Computed values

Within rigid-ion Morse (force field), magnesium cobalt oxide (MgCoO$_2$) (Pmn2$_1$, No. 31) (remark: not the ground state) is found to have a cell volume per atom of 12.0 A^3/atom.

Mo$_4$Se$_5$Te$_3$ (P3m1, No. 156) (+1.2% biaxial strain in the (0001) plane) was studied in DFT-LDA, where its calculated bandgap energy equals 0.35 eV.

CCrNTi (Cm, No. 8) was studied in r²SCAN, where its N(E) within ~0.4 eV of E$_F$ equals 0.155 states/eV per atom and its maximum local spin moment equals 2.299 Bohr magnetons.

Within HSE06@PBE, BiSbSe2Te (R3m) (-1% uniaxial strain along [1-100]) (remark: doubtful: the gap is so narrow that the bands may be crossed or inverted) is found to have a calculated smallest direct gap of 0.057 eV. When unstrained BiSbSe2Te (tetradymite solid solution, R-3m) is measured, the band gap is 0.3 eV (77 K, scanning tunneling spectroscopy).

Pt5Se4 (P21/c) (-1.5% biaxial strain in the (001) plane) was studied in r²SCAN, where its N(E) within ~0.4 eV of E$_F$ equals 0.296 states/eV per atom, its strain energy equals 6.687 meV per atom and its average in-plane stress (tensile positive) equals -3.863 GPa.

CuAu-ordered GaInSb$_2$ (P$\bar{4}$m2, No. 115) was studied in PET-MAD-S 1.6 (machine-learned potential), where its frequency of the lowest Γ-point optical mode (negative values denote imaginary frequencies) equals 51.04 cm^-1.

Within HSE, a nanosheet of indium(I) iodide (+0.5% uniaxial strain in its plane, at right angles to a shortest lattice vector) is found to have a calculated smallest direct gap of 2.790 eV.

Within r²SCAN, WNb2Mo3Co7 (R3m) (remark: doubtful) is found to have a cell volume per atom of 13.2 A^3/atom.

Within GGA-PBEsol, barium hafnium tin selenide (Ba$_2$HfSnSe$_6$) (P4/mmm, No. 123) (at 2.5 GPa) is found to have a cell volume per atom of 27.4 A^3/atom.

WMo3 (P4/mmm) was studied in GGA-PBE, where its cell volume per atom equals 16.0 A^3/atom.

Within PET-OMat-S (machine-learned potential), aluminum niobium carbide (AlNbC$_2$) (P3m1, No. 156) is found to have a frequency of the lowest Γ-point optical mode (negative values denote imaginary frequencies) of 80.47 cm^-1.

Within DFT-LDA, ruthenium iridium oxide (RuIrO$_4$) (Cmmm, No. 65) is found to have an elastic-constant Debye temperature T$_D$ of 508.2 K.